Calculated properties

When BAl3Sb4 (Pmm2) (at a pressure of 4.5 GPa) is calculated with DFT (PBEsol), the D(E) averaged from about 0.2 eV below to about 0.2 eV above EF is 0.363 states/eV per atom.
When HfGe2SiO8 (Pm) (biaxially strained by +1.6% in the (001) plane) is calculated with DFT (PBEsol), the longest center-to-vertex distance in the Hf coordination polyhedron is 2.108 Å and the εzz (z normal to the (001) plane) is -1.681 %.
We ran DFT (PBEsol) on InGaO3 (R-3) (+1.2% biaxial strain in the (0001) plane) (remark: doubtful) and found that its harmonic mean of the directional hole effective masses is 2.586 m_e.
When HfO2 (Pa-3) is calculated with SCAN, the computed direct gap Eg,dir is 4.821 eV. Experiment gives HfO2 (monoclinic, P21/c) a smallest direct gap of 5.61 eV (powder, 300 K, diffuse reflectance).
We ran optB88-vdW on BaCaHf2O6 (P4mm) (P4mm order with 67% unlike pairs) (remark: doubtful: it includes the strain energy of another functional's geometry) and found that its energy relative to the I4mm ordering is -1.203 meV/atom.
We ran PW91 on Zr3Cu4Ge2 (P-62m) and found that its D(E) averaged from about 0.2 eV below to about 0.2 eV above EF is 0.363 states/eV per atom.
We ran CHGNet 0.3.0 (machine-learned potential) on 4H-SiC (P63mc) ([1-100] axis strained uniaxially by +2.4%) and found that its volume is 11 Å³ per atom. Experimentally, unstrained SiC (R3m) has a volume of 10.35 Å³/atom (diffraction).
When HfTi3O8 (C2/m) is calculated with GFN1-xTB (tight binding), the volume is 10 Å³ per atom.
When Sc2AlP3 (P-6m2) (at the lattice parameters of Sc2AlAs3) is calculated with DFT (PBEsol), the computed bandgap is 0.0 eV.
We ran PET-OMAD-S (machine-learned potential) on InSn2N (P63/mmc) and found that its enthalpy of formation is 0.2 eV/atom.
When ZrMoCN (R3m) is calculated with WC (remark: doubtful: it includes the strain energy of another functional's geometry), the enthalpy of formation is -0.8 eV/atom.
We ran PBE+D3(BJ) on ReWS4 (P-6m2) and found that its D(E) averaged from about 0.2 eV below to about 0.2 eV above EF is 0.587 states/eV per atom.
When MnCoSn2 (Fm-3m) (-0.8% biaxial strain in the (111) plane) is calculated with DFT (PBEsol) (remark: not the ground state), the D(E) averaged from about 0.2 eV below to about 0.2 eV above EF is 1.266 states/eV per atom, the Fermi velocity averaged over the Fermi surface is 2.315 10⁵ m/s, the spin polarization ratio near the Fermi energy is -59.59 %, the max. atomic spin moment ms is 2.723 μ_B and the mean in-plane stress (negative in compression) is 2.131 GPa.
When Ga2AlP2Sb (P3m1) (at the lattice parameters of Ga2AlAs2Sb) is calculated with PET-MAD-S 1.6 (machine-learned potential), the polycrystalline shear modulus in the Voigt-Reuss-Hill approximation is 37.69 GPa, the VRH-averaged elastic modulus E is 89.91 GPa, the C11 is 101.0 GPa, the C12 is 23.46 GPa, the C13 is 18.86 GPa and the C33 is 115.0 GPa.
We ran PET-MAD-S 1.6 (machine-learned potential) on B4PAs2Sb (R3m) and found that its polycrystalline shear modulus in the Voigt-Reuss-Hill approximation is 113.0 GPa, its VRH-averaged elastic modulus E is 264.3 GPa, its C11 is 294.7 GPa, its C12 is 61.06 GPa, its C13 is 40.08 GPa and its C33 is 330.0 GPa.
We ran DFT (PBEsol) on HfZr2O6 (Immm) (remark: doubtful) and found that its harmonic mean of the directional hole effective masses is 0.702 m_e.
When Cd2Zn3S4Se (R3m) is calculated with rev-vdW-DF2, the computed bandgap is 0.9 eV.
We ran DFT-LDA on Pb2Si (Imm2) (at a pressure of 4 GPa) and found that its volume is 28 Å³ per atom.
When K4ZnSbAs (R3m) is calculated with PET-OMAD-S (machine-learned potential), the polycrystalline shear modulus in the Voigt-Reuss-Hill approximation is 4.65 GPa, the VRH-averaged elastic modulus E is 12.54 GPa, the C11 is 23.57 GPa, the C12 is 8.95 GPa, the C13 is 6.73 GPa and the C33 is 33.47 GPa.
When La2O2Te (I4/mmm) (+2% biaxial strain in the (001) plane, other dimensions held) is calculated with hybrid DFT (HSE06), the computed bandgap is 2.8 eV.
We ran DFT (PBEsol) on AlNbO4 (I-4m2) and found that its Debye temperature ΘD from the average sound velocity is 576.0 K.
We ran SCAN on SrZn2As2 (P4/nmm) and found that its computed bandgap is 0.0 eV.
We ran DFT (r2SCAN) on WMoO5 (C2/m) (ordered C2/m structure with 86% unlike-atom pairs) and found that its D(E) averaged from about 0.4 eV below to about 0.4 eV above EF is 0.206 states/eV per atom, its spin polarization ratio near the Fermi energy is 9.48 % and its max. atomic spin moment ms is 0.907 μ_B.
We ran DFT (PBE) on SnSi2 (I4/mmm) and found that its crystal density is 4.896 g/cm3, its mean nearest-neighbour (NN) spacing is 2.681 Å, its lattice constant a is 3.379 Å, its lattice parameter c is 10.39 Å and its closest interatomic contact involving tin is 3.000 Å.
When BaSrHf2O6 (Fm-3m) is calculated with DFT (PBE), the computed bandgap is 3.7 eV.
We ran DFT (PBE) on K2PdC2 (P-3m1) (-2.25% biaxial strain in the (10-10) plane) and found that its strain energy per atom is 12.22 meV/atom and its mean in-plane stress (negative in compression) is -3.230 GPa.
We ran PBE0@PBE on MgAl4GeN6 (Cm) (at the lattice parameters of MgAl4ZrN6) and found that its computed bandgap is 4.6 eV.
When NaLaTi2O6 (P4/mmm) is calculated with HSEsol, the computed bandgap is 3.4 eV.
When Fe3Co3S8 (R-3m) is calculated with DFT (PBE), the lattice constant a is 6.512 Å, the lattice parameter c is 16.65 Å, the crystal density is 4.896 g/cm3, the mean nearest-neighbour (NN) spacing is 2.163 Å, the shortest S–neighbor distance in the first coordination shell is 2.114 Å and the longest center-to-vertex distance in the S coordination polyhedron is 2.300 Å.
When LaNaO2 (R-3m) is calculated with DFT (PBEsol), the volume is 20 Å³ per atom.
When CuAu-ordered GaAlN2 (P-4m2) is calculated with DFT (PBE), the frequency of the lowest Γ-point optical mode (negative values denote imaginary frequencies) is 249.9 cm-1.
When zinc-blende GaSb (biaxially strained by -1% in the (001) plane) is calculated with DFT-LDA (remark: without LO-TO splitting), the ω_max(Γ) is 234 cm-1. In experiments on GaSb (F-43m), the highest zone-centre phonon is 226 cm⁻¹ (by Raman scattering, on a bulk sample).